Computed values

compound	space group	system	method	atomic volume [A^3/atom]	lab value
cubic diamond (carbon)	-	+2% biaxial strain in the (110) plane	PBEsol+D3(BJ)	6	unstrained C (Fd-3m): volume 5.67 Å³/atom (323 K, diffraction)
rhombohedral Mg6Sb3As	R-3m	at 3 GPa	PBEsol	26	-
Hf2Ti2AlN5	Imm2	-	PBEsol	10	-
tetragonal MnCoPt3Ni3	P4mm	-	PBEsol	13	-
tetragonal Pb3HfTi2O9	P4mm	-	SevenNet-l3i5 (machine-learned potential)	14	-
hexagonal barium titanium oxide	-	-1% uniaxial strain along [1-100]	PET-MAD-S 1.6 (machine-learned potential)	13	unstrained BaTiO3 (P63/mmc): volume 13.21 Å³/atom (296 K, diffraction)
monoclinic Au3In2Ag	C2/m	at 4 GPa	r2SCAN	19	-
Ag3Bi2SbS6	P-3m1	at 1.5 GPa	SevenNet-0 (machine-learned potential)	22	-